First-principles data

Q: What does r2SCAN+D4 give for CaGa$_3$Al$_4$ [P4/mmm, no. 123] (at the lattice parameters of SrGa$_3$Al$_4$)?
A: The calculated band gap is 0.0 eV.

Q: What does r²SCAN give for Al$_2$Ga$_3$N$_4$P [Imm2, no. 44]?
A: The maximum zone-centre vibrational frequency of the computational cell is 728.2 1/cm and the energy relative to the composition-weighted average of Al$_5$N$_4$P and Ga$_5$N$_4$P in their Imm2 forms is 7.336 meV per atom.

Task: estimate the HSE result for TiMo3Si2 [Fmm2].
Answer: density of states N(E) averaged over approximately E$_F$ ± 0.4 eV 0.597 states/eV per atom, maximum zone-centre vibrational frequency of the computational cell 478.6 1/cm and energy relative to the composition-weighted average of Ti$_2$Si and Mo$_2$Si in their I4/mcm forms -36.59 meV per atom

Task: estimate the GGA-PBEsol result for Ag$_2$CdSiS$_4$ [Pmn2$_1$, no. 31] (ε$_{biax}$ = +0.8% in the (010) plane).
Answer: lowest Γ-point phonon frequency excluding acoustic modes (imaginary reported as negative) 33.82 1/cm

Task: estimate the DFT-LDA result for Li2CdSiS2Te2 [Fmm2].
Answer: hole eff. mass (directional harmonic avg.) 0.632 m₀

Q: What does MS0 give for HfAlC$_2$ [P4/mmm, no. 123]?
A: The mean atomic volume is 11 Å^3/atom.

Task: estimate the r²SCAN result for ordered Zr$_{0.5}$Hf$_{0.5}$Ru [Fm$\bar{3}$m, no. 225] (at the lattice parameters of ZrNbRu$_2$).
Answer: density of states N(E) averaged over approximately E$_F$ ± 0.2 eV 0.186 states/eV per atom, Fermi-surface average of v$_F$ 5.190 10⁵ m/s, polarization-averaged intraband plasma energy 4.467 eV and product of resistivity and electron mean free path, averaged over directions 19.49 10⁻¹⁶ Ω m²

Task: estimate the r2SCAN+rVV10 result for CaMg$_2$As$_2$O$_8$ [P$\bar{3}$, no. 147].
Answer: formation energy per atom -2.3 eV per atom

In experiments on CuInSe2 (I-42d), the highest zone-centre phonon is 212 cm⁻¹ (unpolarised far-infrared reflectivity).
Q: What does GGA-PBEsol give for chalcopyrite copper indium diselenide (remark: without LO-TO splitting)?
A: The highest Γ-point phonon frequency is 211 1/cm.

Q: What does DFT-LDA give for CaSbO2Cl [P21/m]?
A: The formation energy per atom is -2.3 eV per atom.

Q: What does HSE give for cubic rubidium magnesium chloride (ε$_{biax}$ = +0.5% in the (110) plane) (remark: without LO-TO splitting)?
A: The highest Γ-point phonon frequency is 247 1/cm.

Q: What does HISS give for ZrS2 [P63mc] (+3% uniaxial strain along [11-20])?
A: The calculated lowest direct bandgap is 2.767 eV.

Task: estimate the MACE-MPA-0 (machine-learned potential) result for LiCa$_2$NSe [P4/mmm, no. 123].
Answer: mean atomic volume 19 Å^3/atom

Task: estimate the r2SCAN+rVV10 result for Ba$_2$ZrTiO$_6$ [Fm$\bar{3}$m, no. 225].
Answer: mean atomic volume 14 Å^3/atom

Q: What does HSE give for AcRhH6 [R-3m] (-1% biaxial strain in the (0001) plane)?
A: The calculated lowest direct bandgap is 3.345 eV, the E$_{strain}$ is 0.931 meV per atom and the direction-averaged in-plane stress σ$_{ip}$ (positive for tension) is -1.509 GPa.

Q: What does vdW-DF2 give for In3AlP3Sb [R3m]?
A: The polycrystalline shear modulus in the Voigt-Reuss-Hill approximation is 23.64 GPa, the aggregate Young's modulus Y (VRH) is 60.11 GPa, the elastic stiffness constant C$_{11}$ is 76.62 GPa, the elastic stiffness constant C$_{12}$ is 29.35 GPa, the elastic stiffness constant C$_{13}$ is 23.41 GPa and the elastic stiffness constant C$_{33}$ is 89.21 GPa.

Q: What does r²SCAN give for Zr3Ta6BC2 [C2/m]?
A: The incompressibility is 179 GPa.

Task: estimate the r2SCANh result for MgHgGe$_2$As$_4$ [I$\bar{4}$, no. 82] (uniaxial strain ε = -2.4% along [001]).
Answer: calculated lowest direct bandgap 0.773 eV, E$_{strain}$ 2.136 meV per atom and axial stress under uniaxial loading (tensile positive) -1.116 GPa

Q: What does GGA-PBEsol give for C15b Laves phase MgCu$_4$Sn (ε$_{biax}$ = +2% in the (001) plane)?
A: The lowest Γ-point phonon frequency excluding acoustic modes (imaginary reported as negative) is 68.37 1/cm.

Q: What does GGA-PBEsol give for ordered Zr$_{0.5}$Ti$_{0.5}$Al$_3$ [P4/mmm, no. 123]?
A: The mean atomic volume is 16 Å^3/atom.

Q: What does GGA-PBEsol give for Co$_3$Al$_2$Ge [Cmmm, no. 65] (at the lattice parameters of Co$_3$Ga$_2$Ge)?
A: The lowest Γ-point phonon frequency excluding acoustic modes (imaginary reported as negative) is 129.7 1/cm.

Q: What does GGA-PBEsol give for NaRhTe2 [R-3m] (remark: doubtful)?
A: The static dielectric constant κ is 26.

Q: What does r²SCAN give for Cd$_5$ZnS$_4$Te$_2$ [Cm, no. 8]?
A: The m$_e$* is 0.14 m₀.

Q: What does r2SCAN+SOC give for La2PdCu [P4/mmm]?
A: The mean atomic volume is 24 Å^3/atom.

Q: What does DFT-LDA give for B2 cobalt aluminide?
A: The mean atomic volume is 11 Å^3/atom.

Task: estimate the r2SCAN+rVV10 result for Mn$_2$FePb [F$\bar{4}$3m, no. 216] (remark: not the ground state).
Answer: magnetization M 2.5 μB per atom

Q: What does GGA-PBEsol give for Zr$_4$MgSiC$_2$ [P$\bar{6}$m2, no. 187]?
A: The lowest Γ-point phonon frequency excluding acoustic modes (imaginary reported as negative) is 57.69 1/cm.

Q: What does GLLB-SC give for CuAu-ordered Ga$_{0.5}$Al$_{0.5}$N (shear strain of +2.25% between the [100] and [001] directions)?
A: The calculated lowest direct bandgap is 4.484 eV.

Q: What does PET-OMAD-S (machine-learned potential) give for ZrAgAl$_2$ [P4/mmm, no. 123]?
A: The formation energy per atom is -0.4 eV per atom.

Task: estimate the r²SCAN result for Na4HgP2 [R-3m].
Answer: calculated band gap 1.2 eV

Task: estimate the r²SCAN result for Ba$_6$Bi$_3$IBr$_2$ [C2/m, no. 12].
Answer: mean atomic volume 45 Å^3/atom

Q: What does PET-OMat-S (machine-learned potential) give for Ba2SrS3 [P-3m1]?
A: The mean atomic volume is 32 Å^3/atom.